Within vdW-DF3-opt1, tetragonal WOCl$_4$ [I4, #79] is found to have an elastic constant C33 of 89.71 GPa, an elastic constant C44 of 11.33 GPa and a Poisson's ratio (Hill average) of 0.228. Within RPA@r2SCAN, orthorhombic NbRh [Cmmm, #65] is found to have a formation energy of -0.41 eV per atom. Within PET-OMAD-S (machine-learned potential), cubic Li$_2$BeSi [F$\bar{4}$3m, #216] is found to have a formation energy of -0.17 eV per atom. Within HSE06+BSE, rhombohedral RbCN [R3m, #160] (cell parameters taken from KCN) is found to have a binding energy of the lowest direct exciton of 2.564 eV, an energy of the lowest bright exciton of 4.796 eV and a refractive index at 589 nm with excitons of 1.683. Within GFN1-xTB (tight binding), tetragonal Be$_4$MgTe$_5$ [I$\bar{4}$m2, #119] is found to have a lowest optical phonon at the zone centre (negative if imaginary) of 63.02 cm⁻¹. tetragonal NbPd$_5$Si [P4/mmm, #123] was studied in r2SCAN, where its volume equals 15.3 Å³ per atom. orthorhombic AgZn$_5$ [Cmmm, #65] was studied in PBEsol, where its bulk modulus equals 95 GPa. Within PBEsol, α-quartz GeO2 [P3121] (-0.75% uniaxial strain along [1-100]) is found to have a volume of 13.6 Å³ per atom. As measured, unstrained GeO2 (P3221) has a volume of 13.53 Å³/atom (diffraction).